Simulation summary

* TiGe2 (space group P6222): DFT (PBEsol) cell volume per atom 15.5 A^3/atom; vs experiment: TiGe2 (Fddd): volume = 15.97 Å³/atom (diffraction)
* Ag3Au3Zn4 (space group C2/m, no. 12): DFT (PBEsol) cell volume per atom 15.5 A^3/atom
* ScHf2N3 (space group Immm): DFT (PBEsol) cell volume per atom 11.3 A^3/atom
* scheelite-type AgTcO4: DFT (PBEsol) cell volume per atom 13.1 A^3/atom; vs experiment: volume = 13.84 Å³/atom (100 K, diffraction)
* Ga2Al2P3N (space group R3m): rev-vdW-DF2 cell volume per atom 18.2 A^3/atom
* Lu2CS (space group P6_3/mmc, no. 194): DFT (LDA) cell volume per atom 16.6 A^3/atom
* Ta2Mn2Ir3Rh (space group Fmmm, no. 69): DFT (PBEsol) (remark: doubtful: it relaxed to a cell whose proportions differ from the given one's by over 8%) cell volume per atom 14.1 A^3/atom
* Cs4Ag2CuAuTe4 (space group Imm2, no. 44): DFT (PBEsol) cell volume per atom 34.9 A^3/atom
* Pd3FeZn2 (space group P4/mmm, no. 123): DFT (r2SCAN) cell volume per atom 13.9 A^3/atom
* Au4Sn3GeAs4 (space group P1, no. 1): SevenNet-l3i5 (machine-learned potential) cell volume per atom 25.9 A^3/atom
* BaMo2O4 (space group Imma, no. 74): DFT (PBEsol) cell volume per atom 13.5 A^3/atom
* Mo2Ru3Ir2Rh (space group Amm2): PET-OMat-S (machine-learned potential) cell volume per atom 14.3 A^3/atom
* PtPdZn (space group I4mm, no. 107): DFT (r2SCAN) cell volume per atom 14.4 A^3/atom
* Ac4SeS3Cl4 (space group P-43m, no. 215): DFT (r2SCAN) cell volume per atom 29.9 A^3/atom
* K2MnCl4Br2 (space group I4/mmm, no. 139), biaxially strained by +1.2% in the (001) plane: MACE-MPA-0 (machine-learned potential) cell volume per atom 29.5 A^3/atom
* MgLa2 (space group C2/c, no. 15): SevenNet-l3i5 (machine-learned potential) (remark: doubtful: it relaxed to a cell whose proportions differ from the given one's by over 8%) cell volume per atom 32.4 A^3/atom
* Hg7S3SeTe3 (space group R3m, no. 160): DFT (r2SCAN) cell volume per atom 30.4 A^3/atom
* TaMo (space group Cmme, no. 67): DFT (r2SCAN) cell volume per atom 16.7 A^3/atom
* Hf2Pt2ZnHg (space group P-1, no. 2): hybrid DFT (HSE06) cell volume per atom 18.0 A^3/atom
* PdAgCu (space group P3m1, no. 156): rMS-RPBEl cell volume per atom 14.6 A^3/atom
* MnCoRhSn (space group Pmmm, no. 47): OFR2 cell volume per atom 14.2 A^3/atom
* PdB (space group I4_1/amd, no. 141): PET-MAD-S 1.6 (machine-learned potential) cell volume per atom 10.3 A^3/atom
* BaCuBi (space group P-6m2, no. 187): DFT (LDA) cell volume per atom 28.8 A^3/atom; vs experiment: BaCuBi (P63/mmc): volume = 30.43 Å³/atom (diffraction)
* Ga2AlN3 (space group I-4m2, no. 119), +1.6% strain applied along the [110] axis: DFT (r2SCAN) cell volume per atom 11.1 A^3/atom